Computed values

1. TaNbAl6 (space group P4/nmm), 2 + 2 superlattice: DFT (PBEsol) bulk modulus 136 GPa
2. Mo2B3 (space group No. 63): r2SCAN meta-GGA (remark: doubtful: it includes the strain energy of another functional's geometry) formation energy -0.38 eV per atom
3. NiPtCu6 (space group No. 107), 1/1 SL: LAK (remark: doubtful: it includes the strain energy of another functional's geometry) formation energy -0.05 eV per atom
4. LuSe (space group No. 194): r2SCAN meta-GGA volume 22.3 Å³ per atom [measured: LuSe (Fm-3m): volume = 21.67 Å³/atom (diffraction)]
5. Hf4C (space group No. 221): HSE06 hybrid DFT density of states within about 0.4 eV of the Fermi level 0.949 states/eV per atom
6. Ba2Mg2BiSbH2 (space group P21/m), 2 + 2 superlattice: PET-OMat-S (machine-learned potential) shear modulus (Hill average) 18.82 GPa, Young's modulus (Hill average) 45.97 GPa, Poisson's ratio (Hill average) 0.221, longitudinal speed of sound in a polycrystal 3.201 km/s, transverse speed of sound in a polycrystal 1.915 km/s, elastic Debye temperature 211.5 K
7. Ag2AlGaS4 (space group P3m1), 3 + 3 superlattice: r2SCAN meta-GGA volume 18.6 Å³ per atom
8. V3Mo3Sn2 (space group No. 155), 1/1 SL: HSEsol density of states within about 0.4 eV of the Fermi level 0.390 states/eV per atom